Computed values

* scheelite CaWO<sub>4</sub>(001), 11.5 Å slab: DFT (PBE) ionization potential 7.61 eV
* ordered Hf<sub>0.5</sub>Ti<sub>0.5</sub>Sb<sub>0.5</sub>P<sub>0.5</sub> (P6<sub>3</sub>mc): DFT (PBE) density of states within about 0.2 eV of the Fermi level 0.284 states/eV per atom, shear modulus (Hill average) 69.96 GPa, Young's modulus (Hill average) 174.9 GPa, elastic constant C11 178.7 GPa, elastic constant C12 73.37 GPa, elastic constant C13 88.57 GPa
* NiAs-type SnCu, neutral tin-on-copper antisite defect, 32-atom simulation cell: DFT (PBEsol) (remark: doubtful) density of states within about 0.4 eV of the Fermi level 0.330 states/eV per atom
* CrF<sub>2</sub>(001) (P2<sub>1</sub>/c), 7.1 Å slab: DFT (PBEsol) surface energy 0.89 J/m²
* θ-Al2Cu (I4/mcm): vdW-DF-cx (remark: doubtful: it includes the strain energy of another functional's geometry) formation energy -0.14 eV per atom [expt.: formation enthalpy -9.75 kcal/mol (298 K)]
* In4Ga2SeS5, sheet: DFT (PBE) energy of mixing from In2GaSe3 and In2GaS3 as such sheets -0.520 meV/atom
* ordered Si<sub>0.75</sub>Ge<sub>0.25</sub>O<sub>2</sub> (C2): hybrid DFT (HSE06) (remark: doubtful: it includes the strain energy of another functional's geometry) energy of mixing from SiO2 and GeO2 in the P41212 structure 4.820 meV/atom
* PbSnO<sub>2</sub> (P4mm), isolated sheet, 2 layers thick: HSE06@PBE (remark: doubtful) electron affinity 3.96 eV
* beta-ZrNCl, isolated sheet, number of layers: 1: r2SCAN+rVV10 ionization potential 6.93 eV
* Ni<sub>2</sub>MnIn (Fm-3m), neutral indium vacancy, 32-atom cell, μ<sub>i</sub> = μ<sub>i</sub>(pure element): DFT (PBEsol) formation energy 2.55 eV
* CdZn<sub>2</sub>S<sub>3</sub> (P3m1), copper atom occupying a cadmium lattice site, 1 out of 4: PBEsol+D3 (remark: doubtful: the moment doesn't fit the electron count, so bands are partly filled on this k-mesh) net spin moment of the cell 0.567 μB, largest spin moment on one atom 0.190 μB
* ordered GeS<sub>0.5</sub>Te<sub>0.5</sub>(11-20) (R3m), 4.0 Å slab: DFT (PBEsol) electron affinity 4.00 eV
* α-Cr, neutral hydrogen interstitial defect, 32-atom cell, μ<sub>i</sub> = μ<sub>i</sub>(pure element): TPSS (remark: doubtful: it includes the strain energy of another functional's geometry) formation energy 0.71 eV
* In<sub>7</sub>P<sub>2</sub>As<sub>5</sub> (R3m), neutral arsenic vacancy (site 2 of 5), 42-atom simulation cell: HSE06+D4 computed gap between filled and empty levels 0.000 eV, largest spin moment on one atom 0.059 μB
* ordered InSe<sub>0.75</sub>S<sub>0.25</sub> (P3m1), mercury atom occupying an indium lattice site (site 3 of 4), 1 out of 16: MACE-MPA-0 (machine-learned potential) (remark: doubtful: it includes the strain energy of another functional's geometry) substitution energy 1.16 eV
* Cd<sub>2</sub>ZnS<sub>3</sub>(100) (C2), 12.0 Å slab: Stillinger-Weber (force field) surface energy 1.01 J/m²
* ordered Sn<sub>0.1</sub>Ge<sub>0.7</sub>Si<sub>0.2</sub> (Cm), boron atom occupying a germanium lattice site (site 4 of 7), 1 out of 21: PET-MAD-S 1.6 (machine-learned potential) substitution energy 0.79 eV
* Al<sub>2</sub>CS (R3m), arsenic atom occupying a carbon lattice site, -2% biaxial strain in the (0001) plane (indexed on the ordered cell), 1 in 7: DFT (r2SCAN) (remark: doubtful: it includes the strain energy of another functional's geometry) substitution energy 0.57 eV
* ZnTe(110), 12.7 Å slab: DFT (LDA) ionization potential 5.26 eV [expt.: ionisation energy 5.76 eV ((110) face)]
* FeCoNi, (100) slab, thickness ≈ 12 Å, indexed as {0001} in the underlying hexagonal cell: DFT (PBEsol) density of states within about 0.2 eV of the Fermi level 1.273 states/eV per atom, spin polarisation near the Fermi level -14.79 %, largest spin moment on one atom 1.999 μB
* GeSb<sub>2</sub>Se<sub>2</sub>Te<sub>2</sub> (R3m): rVV10 lattice constant a 4.226 Å, lattice constant c 40.35 Å, density 5.821 g/cm³, mean distance to the nearest neighbour 2.922 Å, mean spacing of the layers 13.45 Å
* NaCl-type SnSe: DFT (PBEsol) lattice constant a 5.947 Å, density 6.242 g/cm³, mean distance to the nearest neighbour 2.974 Å, shortest distance between two atoms 2.974 Å [expt.: a = 6.02 Å (halite, 298 K); SnSe (Pnma): density 6.2 g/cm³]
* Bi2InSbS2Te4 (Pm), sheet, 3 layers: HSE06@PBE computed band gap 0.72 eV
* HfTi2Fe (P4/mmm), (110) surface, 6.3 Å film: DFT (LDA) (remark: doubtful) mean distance to the nearest neighbour 2.522 Å, distance between the film's outermost nuclei 4.198 Å, shortest distance between two atoms 2.383 Å
* ordered W<sub>0.5</sub>Mo<sub>0.5</sub>Si<sub>2</sub> (P2<sub>1</sub>/m), aluminum atom occupying a silicon lattice site (next to 2 Mo, 5 Si and 3 W), 1 out of 16: revPBE (remark: doubtful: it includes the strain energy of another functional's geometry) substitution energy 0.13 eV
* InGaAlAs3 (P3m1): PET-MAD-S 1.6+D3(BJ) (machine-learned potential) volume 24.3 Å³ per atom
* TaW (Pm-3m), (110) surface, 9.2 Å film: DFT (PBE) density of states within about 0.2 eV of the Fermi level 0.840 states/eV per atom
* ordered Sn<sub>0.5</sub>Ge<sub>0.5</sub>Si<sub>2</sub>N<sub>4</sub> (Pm): PW91 computed widest gap near the Fermi level 2.660 eV, computed gap between filled and empty levels 2.660 eV
* TiVO4 (Pmn21): PBE+U net magnetic moment 0.17 μB per atom
* Ni<sub>2</sub>AsBi(11-20) (P-6m2), 5.7 Å slab: DFT (PBEsol) surface energy 1.04 J/m²
* Zr<sub>3</sub>CN<sub>2</sub>(010) (Immm), 9.3 Å slab: DFT (PBE) surface energy 1.40 J/m²
* W3Ag (Pm-3m), neutral Ag vacancy, 32-atom cell, W-rich: DFT (PBEsol) formation energy 4.27 eV